Calculated properties

MACE-MPA-0+D3(BJ) (machine-learned potential) run on GaInSeTe in P-3m1, biaxially strained by +1% in the (0001) plane finished: V/N = 30 Å³ per atom
PET-OMat-S+D3(BJ) (machine-learned potential) run on AsNb2O10Ta in Amm2 finished: V/N = 16 Å³ per atom
GGA-PBE run on SnGeSi6 in Amm2, +0.8% uniaxial strain along [010] finished: V/N = 23 Å³ per atom
SevenNet-0 (machine-learned potential) run on CdPbSeTe in R3m finished: V/N = 29 Å³ per atom
SevenNet-0+D3(BJ) (machine-learned potential) run on Mg2ZnCl6 (magnesium zinc chloride) in C2/m, biaxially strained by +2% in the (100) plane finished: V/N = 23 Å³ per atom
PET-OMat-S (machine-learned potential) run on MoWRu4Co2 in P-6m2 finished: V/N = 14 Å³ per atom
rigid-ion Morse (force field) run on MgZnSn2O6 (magnesium zinc tin oxide) in R3, biaxially strained by -1.2% in the (0001) plane finished: V/N = 11 Å³ per atom
PET-MAD-S 1.6 (machine-learned potential) run on Hg5Zn3S7Se in P3m1 finished: V/N = 24 Å³ per atom
PBEsol+D3 run on spinel zinc gallium oxide in Fd-3m finished: V/N = 10 Å³ per atom
GGA-PBEsol run on Heusler LiAg2In in Fm-3m finished: V/N = 17 Å³ per atom [experimental value: volume 17.72 Å³/atom (diffraction)]
SCAN run on lead scandium tantalum oxide in Pmm2 (remark: doubtful: the cell isn't fully relaxed) finished: V/N = 14 Å³ per atom
EAM (force field) run on Mo-Co compound Mo4Co3 in R3, under 10 GPa pressure finished: V/N = 13 Å³ per atom
AM05 run on Ni-Pt compound NiPt in R-3m finished: V/N = 13 Å³ per atom
DFT-LDA run on HfTi3O8 (hafnium titanium oxide) in Cmmm, biaxially strained by +0.5% in the (001) plane finished: V/N = 11 Å³ per atom
PET-MAD-S 1.6 (machine-learned potential) run on Sr2HfTiO6 (strontium hafnium titanium oxide) in P4/mmm, P4/mmm chemical order, 67% hetero-pairs finished: V/N = 13 Å³ per atom
GGA-PBE run on YLuO3 (yttrium lutetium oxide) in P3m1 finished: V/N = 13 Å³ per atom
CHGNet 0.3.0 (machine-learned potential) run on tin(IV) oxide in C2 finished: V/N = 27 Å³ per atom [experimental value: SnO2 (P42/mnm): volume 11.91 Å³/atom (diffraction)]
SevenNet-l3i5 (machine-learned potential) run on Mg2Sn2STe3 in Pmmm, +1.5% biaxial strain in the (001) plane finished: V/N = 28 Å³ per atom
PBE+U run on La3SnVO8 (lanthanum tin vanadium oxide) in Cmcm finished: V/N = 16 Å³ per atom
vdW-DF-cx run on Zr-Ni-Zn compound ZrNi4Zn in F-43m, biaxially strained by +0.8% in the (110) plane finished: V/N = 13 Å³ per atom
GGA-PBEsol run on Fe-Rh-Pt-Al compound FeRhPtAl in Pmmm finished: V/N = 14 Å³ per atom
GGA-PBEsol run on TlPbBr3 (thallium lead bromide) in Pm-3m finished: V/N = 39 Å³ per atom
GGA-PBE run on LiSbO2 in Pmma finished: V/N = 14 Å³ per atom
GGA-PBE run on ZrTiSi2 (zirconium titanium silicide) in P21/m, biaxially strained by +1% in the (010) plane finished: V/N = 17 Å³ per atom